{"compound": "W2Hf2C3", "space_group": "C2/m", "method": "DFT-r2SCAN", "volume [Å3/atom]": 12.6}
{"compound": "elpasolite Cs2LiLaI6", "method": "DFT-PBEsol", "volume [Å3/atom]": 43.3}
{"compound": "Sc5SiTe4", "space_group": "I4/m", "system": "+1.5% biaxial strain in the (001) plane", "method": "DFT-r2SCAN", "volume [Å3/atom]": 25.3}
{"compound": "ZnS", "space_group": "P6_3mc", "system": "+2.25% strain applied along the [1-100] axis", "method": "DFT-PBEsol", "volume [Å3/atom]": 19.4, "experimental value": "unstrained ZnS (16-layer polytype, P63mc): volume = 19.78 Å³/atom (diffraction)"}
{"compound": "AgTlSiSe4", "space_group": "I-4", "method": "PET-OMAD-S (machine-learned potential)", "volume [Å3/atom]": 25.2}
{"compound": "VW3S4Se4", "space_group": "Imm2", "method": "GFN1-xTB (tight binding)", "volume [Å3/atom]": 17.1}
{"compound": "K2CP2", "space_group": "I4/mmm", "method": "SevenNet-0 (machine-learned potential)", "volume [Å3/atom]": 42.6}
{"compound": "Nb5CrMn4", "space_group": "P4/mmm", "system": "-1.5% (001) biaxial strain", "method": "PET-OMat-S (machine-learned potential)", "volume [Å3/atom]": 14.3}
{"compound": "Ca4ZnO5", "space_group": "I4", "system": "+1.5% (001) biaxial strain", "method": "MACE-MPA-0 (machine-learned potential)", "volume [Å3/atom]": 13.6}
{"compound": "Zr2CoNiSb2", "space_group": "P-4m2", "method": "DFT-r2SCAN", "volume [Å3/atom]": 18.8}
{"compound": "Sr8Ir4Fe3Co", "space_group": "R3m", "method": "SevenNet-0 (machine-learned potential)", "volume [Å3/atom]": 33.3}
{"compound": "Ag2In2STe3", "space_group": "C2", "system": "P = 1.5 GPa", "method": "MACE-MPA-0 (machine-learned potential)", "volume [Å3/atom]": 31.3}
{"compound": "Nb11Ru", "space_group": "Immm", "system": "+3% uniaxial strain along [010]", "method": "MACE-MPA-0 (machine-learned potential)", "volume [Å3/atom]": 18.0}
{"compound": "GaAuTe2", "space_group": "R-3m", "method": "DFT-PBEsol", "volume [Å3/atom]": 23.6}
{"compound": "IrPt3", "space_group": "P4/nmm", "method": "DFT-PBEsol", "volume [Å3/atom]": 14.8}
{"compound": "Y2CoReCSi2", "space_group": "Cm", "method": "DFT-PBEsol", "volume [Å3/atom]": 15.9}
{"compound": "C9H3BCl4F2N2", "space_group": "P-1", "method": "HSE06+D3(BJ)", "volume [Å3/atom]": 13.9, "experimental value": "volume = 13.74 Å³/atom (90 K, diffraction)"}
{"compound": "LiF2H", "space_group": "R-3m", "method": "DFT (LDA)", "volume [Å3/atom]": 8.0}
{"compound": "TaNi4", "space_group": "R-3m", "method": "DFT-PBEsol", "volume [Å3/atom]": 12.1}
{"compound": "Pd5PbSb", "space_group": "P4/mmm", "method": "PET-OMAD-S (machine-learned potential)", "volume [Å3/atom]": 17.5}
{"compound": "TaMnIr2", "space_group": "Pmmm", "system": "P = 4 GPa", "method": "DFT-PBEsol", "remark": "not the ground state", "volume [Å3/atom]": 14.0}
{"compound": "Pt3Cu4", "space_group": "R3m", "system": "-2% (0001) biaxial strain", "method": "PET-OMat-S (machine-learned potential)", "volume [Å3/atom]": 13.4}
{"compound": "LaO2", "space_group": "C2/m", "method": "DFT-r2SCAN", "volume [Å3/atom]": 15.5}
{"compound": "MgIr2Ge2", "space_group": "Pmmn", "method": "PET-MAD-S 1.6 (machine-learned potential)", "volume [Å3/atom]": 16.4}
{"compound": "La2FePdGe4", "space_group": "Amm2", "system": "treated as non-magnetic", "method": "DFT-r2SCAN", "volume [Å3/atom]": 20.2}
{"compound": "WP", "space_group": "Fm-3m", "method": "DFT-r2SCAN", "volume [Å3/atom]": 15.1, "experimental value": "WP (Pnma): volume = 14.39 Å³/atom (diffraction)"}
{"compound": "BaVI4", "space_group": "P2/m", "system": "ferromagnetic alignment", "method": "DFT (LDA)", "volume [Å3/atom]": 35.7}
{"compound": "Mg2Hf2SbAs", "space_group": "Cmcm", "system": "-1% biaxial strain in the (001) plane", "method": "PET-OMat-S (machine-learned potential)", "volume [Å3/atom]": 21.6}
{"compound": "Sc2InS", "space_group": "R-3m", "system": "+1.5% strain applied along the [1-100] axis", "method": "PET-MAD-S 1.6 (machine-learned potential)", "volume [Å3/atom]": 21.0}
{"compound": "Na2LiNiH6", "space_group": "Fm-3m", "system": "at 3 GPa", "method": "DFT-PBEsol", "volume [Å3/atom]": 8.2}
{"compound": "ZrMo2SiC4", "space_group": "P3m1", "system": "-0.5% (11-20) biaxial strain", "method": "DFT-r2SCAN", "volume [Å3/atom]": 12.8}
{"compound": "FePd2Pt5", "space_group": "I4/mmm", "system": "P = 1.5 GPa", "method": "DFT (LDA)", "volume [Å3/atom]": 14.1}